First-principles data

Calculations on WMoSSe3 [Cm, no. 8] (+5.4% shear strain between [010] and [100]) with LDA yield a ΔE vs. the undeformed cell of 3.991 meV/atom and a τ of 1.232 GPa.
Calculations on Au2Pb [Fd-3m] with PBEsol (remark: doubtful: differences from other cells or methods may come from unequal k-meshes, smearings or other settings) yield a G_Hill of 23.88 GPa, an E_Hill of 66.62 GPa, a second-order elastic constant C11 of 131.4 GPa, a second-order elastic constant C12 of 92.86 GPa and a second-order elastic constant C44 of 27.56 GPa.
With PBE, we obtain for V2TaNbO8 [C2/m, no. 12] (-1.5% uniaxial strain along [100]) a unit-cell parameter a of 9.301 Å, a cell length b of 6.054 Å, a lattice parameter c of 4.763 Å, a ρ_calc of 6.239 g/cm^3, an average nearest-neighbor distance of 2.001 Å and a minimum first-shell distance around Nb of 1.997 Å.
Calculations on Na6S5O [P31m, no. 157] (-0.5% biaxial strain in the (0001) plane) with PBEsol yield a strain perpendicular to the (0001) plane of 0.162 %.
With LDA, we obtain for MgPbCSe [R3m, no. 160] a volume per atom of 22.5 Å3/atom.
Calculations on tungsten difluoride dioxide [Pmc2_1, no. 26] (+2% biaxial strain in the (100) plane, other dimensions held) with rev-vdW-DF2 yield a ΔE vs. the undeformed cell of 6.514 meV/atom and an average in-plane normal stress (+ tensile, − compressive) of 2.850 GPa.
With Stillinger-Weber (force field), we obtain for CdZnSe2 [P3m1] a volume per atom of 25.1 Å3/atom.
With PBEsol, we obtain for TiHfS4 [Cmmm, no. 65] a computed bandgap energy of 0.00 eV.
Calculations on LuNiFeO4 [R3m, no. 160] with PET-OMat-S (machine-learned potential) yield a lowest Γ-point phonon frequency excluding acoustic modes (imaginary reported as negative) of 86.11 1/cm.
With HSE06@PBE, we obtain for Mg3PAs [Cmme, no. 67] (-3% biaxial strain in the (100) plane, other dimensions held) a computed smallest direct gap of 1.465 eV.
With PET-OMat-S (machine-learned potential), we obtain for LaHg5 [P6/mmm, no. 191] (remark: doubtful: it relaxed to a cell whose proportions differ from the given one's by over 8%; without LO-TO splitting) a top zone-centre optical mode of 154 1/cm.
Calculations on Mg5Zn2O7 [C2/m, no. 12] (+3% biaxial strain in the (100) plane) with PBE yield a direction-averaged hole mass m_h (harmonic mean) of 1.451 m_e, a ΔE vs. the undeformed cell of 16.20 meV/atom and an average in-plane normal stress (+ tensile, − compressive) of 8.613 GPa.
With PBEsol, we obtain for AgNbP2 [R-3m, no. 166] a unit-cell parameter a of 3.120 Å, a lattice parameter c of 23.36 Å, a ρ_calc of 6.643 g/cm^3 and an average nearest-neighbor distance of 2.589 Å.
Calculations on hafnium mononitride [P6_3/mmc, no. 194] (+0.5% biaxial strain in the (0001) plane) with PW91 yield a density of states at the Fermi level of 0.272 states/eV per atom.
With EAM (force field), we obtain for L12 CuNi3 (at 6 GPa) a lowest Γ-point phonon frequency excluding acoustic modes (imaginary reported as negative) of 215.0 1/cm.
With MACE-MPA-0 (machine-learned potential), we obtain for ilmenite-type magnesium metagermanate [R-3, no. 148] a ΔH_f of -2.29 eV/atom. As measured, MgGeO3 (phase not stated) has a formation enthalpy of -1208.3 kJ/mol (298 K).
Calculations on Ag4NCl [P-6m2] with LDA yield a computed bandgap energy of 0.00 eV.
With PBEsol, we obtain for ScTaGa2 [Pmm2, no. 25] a computed bandgap energy of 0.00 eV.
Calculations on YScAlN3 [P3m1, no. 156] (+1.5% biaxial strain in the (0001) plane) with PBEsol (remark: without LO-TO splitting) yield a top zone-centre optical mode of 642 1/cm.
Calculations on w-boron nitride [P6_3mc, no. 186] (+0.5% biaxial strain in the (10-10) plane) with PW91 yield a mean clamped-ion dielectric constant of 4.598 and a direction-averaged n(0) of 2.144. In experiments on unstrained BN (phase not stated), the refractive index is 2.1 (long-wavelength electronic limit). In experiments on unstrained BN (zincblende, F-43m), the electronic permittivity is 4.5.
With PBEsol, we obtain for α-cristobalite germania (-0.8% biaxial strain in the (001) plane) a computed smallest direct gap of 3.073 eV. When unstrained GeO2 (rutile, P42/mnm) is measured, the band gap is 4.68 eV (10 K, optical absorption).
With LDA, we obtain for Sn2Hg3Se4Te [I4mm, no. 107] (remark: doubtful) an electronic density of states near the Fermi level (within about 0.2 eV) of 0.320 states/eV per atom.
Calculations on tellurium [Pm-3m, no. 221] with WC yield an electronic density of states near the Fermi level (within about 0.2 eV) of 0.544 states/eV per atom and an average electron speed at the Fermi level of 16.16 10⁵ m/s.
With PBE, we obtain for IrRh2Co9 [P-62m, no. 189] (+1.5% biaxial strain in the (0001) plane) a strain perpendicular to the (0001) plane of -0.913 %.
With PBE+D3(BJ), we obtain for Mo2SSe3 [P3m1] (+2.4% uniaxial strain along [0001]) an average Poisson strain of -0.105 %.
With PET-MAD-S 1.6+D3(BJ) (machine-learned potential), we obtain for SnSiO4 [P2, no. 3] (+1% biaxial strain in the (001) plane) a volume per atom of 14.7 Å3/atom.
With rev-vdW-DF2, we obtain for β-SnS [Cmcm] (+1.6% uniaxial strain along [001]) a lowest Γ-point phonon frequency excluding acoustic modes (imaginary reported as negative) of -84.50 1/cm.
With r2SCAN+rVV10, we obtain for zirconium ditelluride [P-3m1, no. 164] (at 2 GPa) an electronic density of states near the Fermi level (within about 0.2 eV) of 0.244 states/eV per atom and an average electron speed at the Fermi level of 4.658 10⁵ m/s.
With PBEsol, we obtain for a sheet of TaWS2Se2 (-0.8% uniaxial strain in its plane, at right angles to a shortest lattice vector) an electronic density of states near the Fermi level (within about 0.2 eV) of 0.488 states/eV per atom, a ΔE vs. the undeformed cell of 0.887 meV/atom and a 2D uniaxial stress σ (positive in tension) of -0.909 N/m.
Calculations on hawleyite (cadmium sulphide) (-3% biaxial strain in the (001) plane) with PET-OMat-S (machine-learned potential) yield a ΔE vs. the undeformed cell of 7.638 meV/atom and an average in-plane normal stress (+ tensile, − compressive) of -1.571 GPa.
With LDA, we obtain for Mg2CaHgO4 [R3m, no. 160] a computed bandgap energy of 1.38 eV.
With LDA (VWN), we obtain for CaMgSeTe [R3m] a direction-averaged hole mass m_h (harmonic mean) of 0.362 m_e.